crystal; space group; observed; functional; volume [Å³/atom]
Nb2 O5; No. 63; Nb2 O5 (C2/c): volume 11.91 Å³/atom (diffraction); DFT (PBEsol); 14.0